EuNiGe$_3$ [I4mm] by PBEsol => cell parameter a 4.286 Å, c-axis length 9.723 Å, density 7.966 g cm⁻³, mean nearest-neighbour distance 2.480 Å, closest atom–atom distance 2.291 Å; vs measured: a = 4.338, c = 9.895 Å (powder X-ray diffraction)
huntite-type YAl$_3$B$_4$O$_{12}$, In-for-Al substitution, 1/6 substitution by Hartree-Fock => calculated largest spacing between adjacent energy levels near the Fermi level 16.39 eV, calculated HOMO-LUMO gap 16.39 eV; vs measured: undoped YAl3B4O12 (R32): optical gap 7.29 eV (vacuum-ultraviolet transmission cutoff)
InGa6AlSb8 [P1], neutral In-on-Ga antisite (site 6 of 6), 32-atom cell, from the pure elements by HSE06 (remark: doubtful: it includes the strain energy of another functional's geometry) => formation energy 0.09 eV
La4Ti3O12 [R-3], Ta substituting for Ti (site 2 of 2), 1 in 6 by r2SCAN+D3(BJ)-ATM => calculated largest spacing between adjacent energy levels near the Fermi level 3.377 eV, calculated HOMO-LUMO gap 0.000 eV; vs measured: La4Ti3O12 (R-3): optical gap 3.9 eV (at an unstated temperature, from a diffuse-reflectance Tauc plot, on a powder)
ordered GaTe$_{0.5}$Se$_{0.25}$S$_{0.25}$, neutral Ga vacancy (site 7 of 8) in a sheet, pure-element reservoirs, 32-atom supercell by HSE06 (remark: doubtful: it includes the strain energy of another functional's geometry) => formation energy 2.91 eV
Ba$_3$Ga$_2$ [P4/mbm], neutral Kr at an interstitial site, periodic cell with 30 atoms by r2SCAN+SOC => electronic DOS in a window of about ±0.4 eV centered on the Fermi energy 1.017 states/eV per atom
NbIr [P4/mmm], (101) surface, 9.1 Å slab by HSE06 (remark: doubtful: the cells may differ in a second way, such as a distortion that only some of them made, so their differences needn't come from the stated change) => electronic DOS in a window of about ±0.2 eV centered on the Fermi energy 0.659 states/eV per atom
Fe$_3$Co$_2$Pt$_4$ [C2/m] by EAM (force field) => G$_{VRH}$ 50.06 GPa, isotropic Young's modulus in the Voigt–Reuss–Hill (VRH) scheme 139.1 GPa, Poisson's ratio (Voigt–Reuss–Hill average) 0.389, longitudinal sound speed in the polycrystalline material 4.195 km s⁻¹, polycrystalline shear wave velocity 1.790 km s⁻¹, Debye temperature Θ$_D$ from the average sound velocity 258.9 K
RbC$_2$N$_2$I$_3$ [Pmmn], Se-for-I substitution (1-fold site), 1/12 substitution by r2SCAN => cell parameter a 6.945 Å, unit-cell parameter b 16.07 Å, c-axis length 4.457 Å, mean dopant–nearest-neighbour distance 1.814 Å, lattice volume change on a per-atom basis -0.610 %
ordered YbNi$_2$As$_{0.5}$P$_{1.5}$ [Amm2] by HISS => atomic volume 14.2 Å³/atom
Zr$_5$Si$_3$ [Fmmm], Ga-for-Si substitution (9-fold site), 1/12 substitution by HSE06 => ΔE$_{sub}$ 1.03 eV
HfTi$_2$MoN$_4$ [P$\bar{3}$m1], neutral N vacancy (next to 3 Mo and 3 Ti), pure-element reservoirs, 32-atom supercell by r2SCAN+SOC => formation energy 3.31 eV